Calculated properties

r2SCAN gives Pt2Mo-type MoNi2 a lattice constant a of 2.596 Å, a lattice constant b of 3.635 Å, a lattice constant c of 7.638 Å, a density of 9.829 g/cm³ and a mean distance to the nearest neighbour of 2.524 Å.
r2SCAN gives calcium telluride [P6_3/mmc] a lattice constant a of 4.454 Å, a lattice constant c of 7.637 Å, a density of 4.244 g/cm³, a mean distance to the nearest neighbour of 3.203 Å and a mean distance from Ca to its 6 nearest neighbours of 3.203 Å. Experimentally, CaTe (B1, Fm-3m) has a density of 4.33 g/cm³.
r2SCAN predicts that Ba2FN [R-3m] (under an applied pressure of 2 GPa) has a lattice constant a of 3.955 Å, a lattice constant c of 19.61 Å, a density of 5.769 g/cm³, a mean distance to the nearest neighbour of 2.770 Å, a shortest distance from F to its first shell of neighbours of 2.890 Å and a longest distance from F to its first shell of neighbours of 2.890 Å.
r2SCAN gives GeN4Sc2Zn [I-4] a lattice constant a of 4.688 Å, a lattice constant c of 9.351 Å, a density of 4.588 g/cm³, a mean distance to the nearest neighbour of 1.956 Å, a shortest distance from N to its first shell of neighbours of 1.880 Å and a longest distance from N to its first shell of neighbours of 2.100 Å.
r2SCAN gives ordered MgSe0.2Te0.8 [I-4m2] (-2% equibiaxial strain in (001)) a lattice constant a of 4.420 Å, a lattice constant c of 32.46 Å, a density of 3.723 g/cm³, a mean distance to the nearest neighbour of 2.727 Å, a shortest distance from Te to its first shell of neighbours of 2.772 Å and a longest distance from Te to its first shell of neighbours of 2.778 Å.
r2SCAN predicts that InAl3PSb3 [Pmm2] has a lattice constant a of 4.305 Å, a lattice constant b of 4.305 Å, a lattice constant c of 12.18 Å, a density of 4.353 g/cm³ and a mean distance to the nearest neighbour of 2.603 Å.
r2SCAN gives layered perovskite O4Sr2V (+3% equibiaxial strain in (001)) a lattice constant a of 3.907 Å, a density of 5.104 g/cm³, a mean distance to the nearest neighbour of 2.097 Å and a longest distance from Sr to its first shell of neighbours of 2.768 Å. Experimentally, unstrained O4Sr2V (I4/mmm) has a = 3.839, c = 12.548 Å (powder, 305 K, synchrotron XRD).
HSE06 gives Ba2HfSe4 [I4/mmm] (+1% equibiaxial strain in (001)) a lattice constant a of 5.218 Å, a lattice constant c of 16.27 Å, a density of 5.764 g/cm³, a mean distance to the nearest neighbour of 2.789 Å, a shortest distance from Se to its first shell of neighbours of 2.609 Å and a longest distance from Se to its first shell of neighbours of 2.669 Å.